{"formula": "A-type Y2O3", "sg": "P-3m1", "xc": "PBE", "mass per unit volume [g/cm3]": 5.451, "average nearest-neighbour interatomic distance [Å]": 2.280, "lattice parameter a [Å]": 3.670, "lattice constant c [Å]": 5.898, "Y–neighbour distance averaged over the 7 closest atoms [Å]": 2.385, "experiment": "Y2O3 (cubic, Ia-3): density = 5.03 g/cm³ (theoretical density)"}
{"formula": "orthorhombic TiNbCuRuAl4", "sg": "Pmm2", "case": "superlattice, 1/1 stacking", "xc": "PBE", "mass per unit volume [g/cm3]": 5.641, "average nearest-neighbour interatomic distance [Å]": 2.662, "lattice parameter a [Å]": 3.739, "b-axis length [Å]": 3.962, "lattice constant c [Å]": 8.212, "Ru–neighbour distance averaged over the 12 closest atoms [Å]": 2.773}
{"formula": "half-Heusler HfPdSn", "xc": "PBEsol", "mass per unit volume [g/cm3]": 10.84, "average nearest-neighbour interatomic distance [Å]": 2.718, "lattice parameter a [Å]": 6.277, "Hf–neighbour distance averaged over the 4 closest atoms [Å]": 2.718, "experiment": "a = 6.299 Å (diffraction)"}
{"formula": "AlGaN2", "sg": "P3m1", "case": "3 + 3 superlattice", "xc": "PBEsol", "mass per unit volume [g/cm3]": 4.735, "average nearest-neighbour interatomic distance [Å]": 1.913, "lattice parameter a [Å]": 3.149, "lattice constant c [Å]": 15.28, "Ga–neighbour distance averaged over the 4 closest atoms [Å]": 1.939, "Al–neighbour distance averaged over the 4 closest atoms [Å]": 1.906}
{"formula": "monoclinic LaTaO4 (lanthanum tantalate)", "sg": "C2/c", "xc": "PBE", "mass per unit volume [g/cm3]": 7.548, "average nearest-neighbour interatomic distance [Å]": 1.997, "lattice parameter a [Å]": 7.285, "b-axis length [Å]": 11.57, "lattice constant c [Å]": 5.190, "conventional-cell β [deg]": 129.5}
{"formula": "cubic cesium rubidium tin chloride (CsRbSnCl6)", "sg": "F-43m", "case": "superlattice, 1/1 stacking", "xc": "PBEsol", "mass per unit volume [g/cm3]": 3.414, "average nearest-neighbour interatomic distance [Å]": 2.709, "lattice parameter a [Å]": 10.23, "Rb–neighbour distance averaged over the 12 closest atoms [Å]": 3.617, "Cs–neighbour distance averaged over the 12 closest atoms [Å]": 3.617}
{"formula": "trigonal MoWS3Se", "sg": "P3m1", "case": "superlattice, 2/2 stacking", "xc": "PBE+D3(BJ)", "mass per unit volume [g/cm3]": 7.028, "average nearest-neighbour interatomic distance [Å]": 2.426, "lattice parameter a [Å]": 3.182, "lattice constant c [Å]": 24.52, "W–neighbour distance averaged over the 6 closest atoms [Å]": 2.440, "Mo–neighbour distance averaged over the 6 closest atoms [Å]": 2.432}
{"formula": "cubic K2TeCl6 (potassium hexachlorotellurate)", "sg": "Fm-3m", "xc": "LDA", "mass per unit volume [g/cm3]": 2.999, "average nearest-neighbour interatomic distance [Å]": 2.715, "lattice parameter a [Å]": 9.750, "K–neighbour distance averaged over the 12 closest atoms [Å]": 3.448, "experiment": "a = 10.16 Å (K2PtCl6 type (J1_1)); K2TeCl6 (phase not stated): density = 2.645 g/cm³"}
{"formula": "trigonal ScAlB2N4", "sg": "P3m1", "case": "superlattice, 1/1 stacking", "xc": "PBEsol", "mass per unit volume [g/cm3]": 3.452, "average nearest-neighbour interatomic distance [Å]": 1.668, "lattice parameter a [Å]": 2.922, "lattice constant c [Å]": 9.730, "Al–neighbour distance averaged over the 4 closest atoms [Å]": 1.838, "Sc–neighbour distance averaged over the 4 closest atoms [Å]": 1.998}
{"formula": "tetragonal magnesium zinc cadmium oxide (Mg2ZnCdO4)", "sg": "P-4m2", "case": "superlattice, 2/2 stacking", "xc": "PBEsol", "mass per unit volume [g/cm3]": 4.691, "average nearest-neighbour interatomic distance [Å]": 2.004, "lattice parameter a [Å]": 3.319, "lattice constant c [Å]": 18.66, "Zn–neighbour distance averaged over the 4 closest atoms [Å]": 1.987, "Cd–neighbour distance averaged over the 4 closest atoms [Å]": 2.188}
{"formula": "tetragonal titanium chromium nitride (TiCrN2)", "sg": "P4/nmm", "case": "superlattice, 4/4 stacking", "xc": "PBEsol", "remark": "not the ground state", "mass per unit volume [g/cm3]": 5.979, "average nearest-neighbour interatomic distance [Å]": 2.029, "lattice parameter a [Å]": 2.934, "lattice constant c [Å]": 16.50, "Ti–neighbour distance averaged over the 6 closest atoms [Å]": 2.087, "Cr–neighbour distance averaged over the 6 closest atoms [Å]": 2.056}
{"formula": "monoclinic TiSiN2O", "sg": "Cc", "xc": "PBE", "mass per unit volume [g/cm3]": 2.752, "average nearest-neighbour interatomic distance [Å]": 1.725, "lattice parameter a [Å]": 9.624, "b-axis length [Å]": 5.857, "lattice constant c [Å]": 5.136, "conventional-cell β [deg]": 90.11}
{"formula": "orthorhombic TaNbO4F2", "sg": "Pmmm", "case": "superlattice, 3/3 stacking", "xc": "PBEsol", "mass per unit volume [g/cm3]": 5.159, "average nearest-neighbour interatomic distance [Å]": 1.954, "lattice parameter a [Å]": 4.068, "b-axis length [Å]": 5.452, "lattice constant c [Å]": 16.37, "Ta–neighbour distance averaged over the 6 closest atoms [Å]": 1.966}
{"formula": "orthorhombic niobium tungsten rhenium phosphide (NbWRe2P4)", "sg": "Pmm2", "case": "superlattice, 1/1 stacking", "xc": "PBEsol", "mass per unit volume [g/cm3]": 11.20, "average nearest-neighbour interatomic distance [Å]": 2.442, "lattice parameter a [Å]": 3.176, "b-axis length [Å]": 6.460, "lattice constant c [Å]": 5.585, "W–neighbour distance averaged over the 6 closest atoms [Å]": 2.438}
{"formula": "orthorhombic sodium tantalum niobium oxide (Na2TaNbO6)", "sg": "Pmm2", "case": "superlattice, 2/2 stacking", "xc": "r2SCAN", "mass per unit volume [g/cm3]": 5.580, "average nearest-neighbour interatomic distance [Å]": 2.032, "lattice parameter a [Å]": 3.928, "b-axis length [Å]": 5.590, "lattice constant c [Å]": 11.27, "Nb–neighbour distance averaged over the 6 closest atoms [Å]": 1.983}
{"formula": "cubic Y4SbBi3", "sg": "Pm-3m", "xc": "PBE", "mass per unit volume [g/cm3]": 7.354, "average nearest-neighbour interatomic distance [Å]": 3.147, "lattice parameter a [Å]": 6.294, "Y–neighbour distance averaged over the 6 closest atoms [Å]": 3.147}